Simulation summary

Within r²SCAN, rhombohedral ordered Hg0.2Zn0.8S0.2Te0.8 [R3m] is found to have a volume of 28.0 Å³/atom.

MgSc3Au2 [P4/mmm] was studied in GGA-PBEsol, where its volume equals 20.0 Å³/atom.

When BaAl2Ge2 (I4/mmm) is measured, the volume is 23.56 Å³/atom (diffraction). BaAl2Ge2 [Fmmm] was studied in SOGGA11 (remark: doubtful: it relaxed to a cell whose proportions differ from the given one's by over 8%), where its volume equals 24.9 Å³/atom.

Within SevenNet-l3i5 (machine-learned potential), tetragonal ordered Cs0.5K0.5AgF3 [I422] (remark: doubtful) is found to have a volume of 17.6 Å³/atom.

Within PET-OMAD-S (machine-learned potential), Sc3SeTe2 [C2/m] is found to have a volume of 22.8 Å³/atom.

Experimentally, CaSnZn (P63mc) has a volume of 23.86 Å³/atom (diffraction). Within SevenNet-l3i5 (machine-learned potential), orthorhombic CaSnZn [Cmc21] is found to have a volume of 24.3 Å³/atom.

Within r²SCAN, tetragonal Hg3Se4Sn [I-42m] is found to have a volume of 31.5 Å³/atom.

Within rev-vdW-DF2, tetragonal BrCdF2Tl [P4mm] is found to have a volume of 24.2 Å³/atom.

monoclinic ordered Ga0.5Al0.5Te0.25Se0.25S0.5 [Pm] was studied in PET-OMat-S+D3(BJ) (machine-learned potential), where its volume equals 24.2 Å³/atom.

Within MACE-MPA-0 (machine-learned potential), SbGaO2S [P4mm] is found to have a volume of 15.9 Å³/atom.

Within PET-OMAD-S (machine-learned potential), monoclinic C3Hf2NV2 [C2/m] is found to have a volume of 10.3 Å³/atom.

In experiments on ScAs (Fm-3m), the volume is 20.39 Å³/atom (diffraction). orthorhombic scandium arsenide [Cmcm] was studied in GGA-PBEsol, where its volume equals 20.2 Å³/atom.

Within GGA-PBEsol, rhombohedral strontium uranate is found to have a volume of 13.5 Å³/atom.

monoclinic Ca2Mg3O6Sr [C2/m] was studied in SevenNet-l3i5+D3(BJ) (machine-learned potential), where its volume equals 12.2 Å³/atom.

V3Mo3Si2 [R32] was studied in r²SCAN+D3(BJ), where its volume equals 13.4 Å³/atom.

orthorhombic SbSc5Se4 [Immm] was studied in r²SCAN, where its volume equals 21.4 Å³/atom.

orthorhombic AgAl3 [Pmmn] was studied in EAM (force field), where its volume equals 16.7 Å³/atom.

triclinic ordered Ag2Zn0.5Cd0.5SiS2Se2 [P1] was studied in HSE, where its volume equals 23.3 Å³/atom.

Cs3KAg2SbAs [Pm] was studied in r²SCAN, where its volume equals 38.0 Å³/atom.

monoclinic Ag2CdSSe3Si [Cm] was studied in GGA-PBEsol, where its volume equals 24.0 Å³/atom.

orthorhombic Al3Cu2RhSc2Zr [Amm2] was studied in GGA-PBEsol, where its volume equals 16.5 Å³/atom.

rhombohedral ordered Cd0.4Zn0.6S0.6Se0.4 [R3m] was studied in r²SCAN, where its volume equals 23.1 Å³/atom.

Measurements on NbB (Cmcm) find a volume of 11.39 Å³/atom (diffraction). Within PET-OMat-S (machine-learned potential), CrB-type NbB [Cmcm] is found to have a volume of 11.6 Å³/atom.

Sc6IrO12 [R-3] was studied in HISS, where its volume equals 11.2 Å³/atom.

Within AM05, Ti3Mo [Fm-3m] (remark: doubtful) is found to have a volume of 15.8 Å³/atom.

rhombohedral CGaTi2 [R-3m] was studied in PET-MAD-S 1.6 (machine-learned potential), where its volume equals 13.6 Å³/atom.

Within r²SCAN, tetragonal AgC2Rb [P4/mmm] is found to have a volume of 26.8 Å³/atom.

tetragonal LiRbSe [P4/nmm] was studied in PET-MAD-S 1.6 (machine-learned potential), where its volume equals 26.6 Å³/atom.

Al2PSb [Fdd2] was studied in SevenNet-0 (machine-learned potential), where its volume equals 24.8 Å³/atom.

Within PET-OMat-S (machine-learned potential), tetragonal NiRh2Ti [P4/mmm] is found to have a volume of 13.4 Å³/atom.

cubic AlCoNiTa [F-43m] was studied in GGA-PBEsol, where its volume equals 12.8 Å³/atom.

Within HISS, tetragonal MnReSi2Sr2 [P-4m2] (remark: doubtful) is found to have a volume of 25.1 Å³/atom.